Simulation summary

- HgZn3Te4 (P3m1): GGA-PBE theoretical band gap 0.63 eV
- TiTaN (Cmmm): PET-OMat-S (machine-learned potential) compression modulus 238 GPa
- Mg2ZrTiO6 (I4mm): GGA-PBEsol ρ_calc 3.542 g/cm^3, mean NN distance 1.915 Å, lattice parameter along the a axis 5.335 Å, lattice constant c 9.348 Å, ⟨d_NN⟩ (Mg site, 4-fold coordination) 2.073 Å
- Hg2SeTe (P-4m2), uniaxially strained by -3% along [001]: GGA-PBE average Poisson strain 1.253 %
- IrCo12Ga2Sn (P4/mmm): GGA-PBE maximum atom-resolved spin moment 1.500 Bohr magnetons
- MgNiCr4O8 (F-43m), biaxially strained by +1.2% in the (111) plane: GGA-PBE (remark: doubtful) N(E) within ~0.4 eV of E_F 0.591 states/eV per atom, degree of spin polarisation around E_F 19.67 %
- Co3PdSi4 (R3), +2% biaxial strain in the (10-10) plane: GGA-PBE volume 12.0 Å³/atom
- MgCdZn8O10 (P3m1): MACE-MPA-0 (machine-learned potential) stiffness matrix element C44 30.16 GPa, Poisson's ratio (Hill) 0.364, polycrystalline P-wave velocity 5.651 km/s, aggregate shear-wave velocity V_S 2.609 km/s, Debye temperature (elastic) 374.2 K
- NbWAl6 (P4/mmm): WC N(E) within ~0.2 eV of E_F 0.452 states/eV per atom
- Zn4Sb2S (P4/mmm): r²SCAN N(E) within ~0.2 eV of E_F 0.301 states/eV per atom
- GaAl3S4 (I-42m), at 7.5 GPa: GGA-PBEsol volumetric strain -14.73 %
- SrBiFeMnO6 (R3): PBE+U maximum atom-resolved spin moment 4.156 Bohr magnetons
- monoclinic niobium ditelluride (C2/m), biaxially strained by -0.8% in the (001) plane: r²SCAN+D3(BJ) lattice parameter along the a axis 14.54 Å, cell length b 3.637 Å, lattice constant c 9.410 Å, ρ_calc 7.419 g/cm^3, mean NN distance 2.737 Å, shortest center-to-vertex distance in the Te coordination polyhedron 2.667 Å; vs experiment: NbTe2 (C2/m): a = 19.39, b = 3.64, c = 9.38 Å (powder, X-ray diffraction, on the paper's own axes); unstrained NbTe2 (C2/m): density 7.6 g/cm³
- Ta2Si4C3Ge3 (P3m1): rev-vdW-DF2 N(E) within ~0.4 eV of E_F 0.337 states/eV per atom
- MoTaS3Se (P3m1), in the MoReS3Se lattice: PBE+D3(BJ) N(E) within ~0.2 eV of E_F 0.407 states/eV per atom
- CsPbClI2 (Pmmm), under 4 GPa pressure: PET-OMAD-S (machine-learned potential) volume 35.5 Å³/atom
- VPbO4 (Cmmm): GGA-PBEsol (remark: not the ground state) volume 12.0 Å³/atom
- rock-salt silver chloride (Fm-3m), biaxially strained by +0.8% in the (111) plane: B3LYP theoretical band gap 2.71 eV; vs experiment: unstrained AgCl (rock-salt, Fm-3m): band gap 3.2 eV (300 K, indirect)
- Tl2LiInCl6 (P-3m1), uniaxially strained by +2% along [0001]: GGA-PBE theoretical band gap 3.59 eV
- 10H-silicon carbide (P3m1), uniaxially strained by -1% along [0001]: GGA-PBEsol lattice parameter along the a axis 3.081 Å, lattice constant c 24.93 Å, ρ_calc 3.249 g/cm^3, mean NN distance 1.878 Å, shortest center-to-vertex distance in the Si coordination polyhedron 1.875 Å, longest Si bond length in the first coordination shell 1.884 Å; vs experiment: unstrained SiC (10H, P3m1): a = 3.08, c = 25.18 Å; unstrained SiC (4H, P63mc): density 3.2 g/cm³
- MgZn3O4 (P3m1), biaxially strained by -3.6% in the (0001) plane, cell otherwise fixed: SevenNet-0 (machine-learned potential) strain energy E_s 31.85 meV/atom, ⟨σ_∥⟩ (tension positive) -12.30 GPa
- WMo3S8 (P-6m2), biaxially strained by +1% in the (0001) plane: PBE+D3(BJ) lattice parameter along the a axis 3.181 Å, lattice constant c 24.09 Å, ρ_calc 5.729 g/cm^3, mean NN distance 2.408 Å, shortest center-to-vertex distance in the S coordination polyhedron 2.406 Å, longest S bond length in the first coordination shell 2.413 Å
- cubic Laves phase SrPt2: GGA-PBE ρ_calc 12.97 g/cm^3, mean NN distance 2.947 Å, lattice parameter along the a axis 7.881 Å, ⟨d_NN⟩ (Pt site, 6-fold coordination) 2.786 Å; vs experiment: density 13.65 g/cm³ (Cu2Mg type (C15)), a = 7.777 Å (powder)
- antiperovskite Sc3InB, under 6 GPa pressure: DFT-LDA N(E) within ~0.2 eV of E_F 1.127 states/eV per atom